First-principles data

PBE+D3(BJ) predicts that a sheet of YCBr in C2/m (1 layer) has a mean distance to the nearest neighbour of 2.174 Å, a height between the outermost atoms of 6.704 Å, a lattice constant a of 3.746 Å and a lattice constant b of 6.886 Å.
DFT-PBEsol gives the point defect Mg_Li (next to 4 As, 4 Fe and 1 P) in ordered LiFeP₀.₅As₀.₅ in P4mm (Mg doping level: 25%) a density of states within about 0.4 eV of the Fermi level of 0.499 states/eV per atom.
DFT-r2SCAN predicts that a sheet of W2SeTe3 in Pm (3 layers) has a density of states within about 0.2 eV of the Fermi level of 0.149 states/eV per atom.
DFT-PBEsol gives BaSrHfZrO6 in P4/nmm a volume of 14.2 Å³ per atom.
DFT-r2SCAN gives the neutral point defect Si_Ge in ordered Sn₀.₂₅Ge₀.₁₂₅Si₀.₆₂₅ in Amm2 (pure-element reservoirs, 32-atom supercell) a formation energy of 0.04 eV.
MACE-MPA-0 (machine-learned potential) gives Mg₂SnO₄ (magnesium orthostannate) in Pbam a volume of 11.5 Å³ per atom.
PBE0@PBE gives the (112̄0) face of ordered GaP₀.₅As₀.₅ in P3m1 (thickness t = 3.9 Å) an electron affinity of 3.14 eV.
DFT-r2SCAN predicts that the (0001) surface of Ag2In3 in P-3m1 (11.7 Å film) has a work function of 4.27 eV.
DFT-PBEsol gives 4H hexagonal elemental silver a lattice constant a of 2.853 Å, a lattice constant c of 9.442 Å, a density of 10.77 g/cm³, a mean distance to the nearest neighbour of 2.853 Å and a shortest distance between two atoms of 2.853 Å. As measured, it has a = 2.886, c = 10 Å (diffraction). As measured, Ag (Fm-3m) has a density of 10.5 g/cm³ (bulk).
HSE06@PBE gives the (010) face of K₄HfCS₆ in Imm2 (thickness t = 11.3 Å) an electron affinity of 2.70 eV.
vdW-DF2 gives a neutral Ga-on-As antisite (next to 3 Al and 1 Ga) in Ga2AlPAs2 in P3m1 (24-atom cell, from the pure elements) (remark: doubtful: it includes the strain energy of another functional's geometry) a formation energy of 2.33 eV.
DFT-PBEsol predicts that In3AlGaP3As2 in Cm has a hole mass (harmonic mean over directions) of 0.126 m_e and an energy of mixing from In3Ga2P3As2 and In3Al2P3As2 in the Cm structure of -2.734 meV/atom.
vdW-DF-C09 gives IrInBi in F4̄3m a density of states within about 0.4 eV of the Fermi level of 0.470 states/eV per atom.
DFT-HSE06 predicts that the neutral point defect V_S (site 2 of 2) in a sheet of As₂S₃ (diarsenic trisulfide) (30 atoms/cell) has a computed widest gap near the Fermi level of 2.782 eV and a computed gap between filled and empty levels of 2.782 eV.
WC gives MnFe₂Pt₄Ni₅ in P4mm a density of states within about 0.4 eV of the Fermi level of 0.827 states/eV per atom, a spin polarisation near the Fermi level of -34.95 % and a largest spin moment on one atom of 3.398 μB.
HSE06@PBE predicts that the (0001) face of alpha-gallia (thickness t = 6.7 Å) has an electron affinity of 3.67 eV. Measurements on Ga2O3 (C2/m) find an electron affinity of 4 eV (approximate).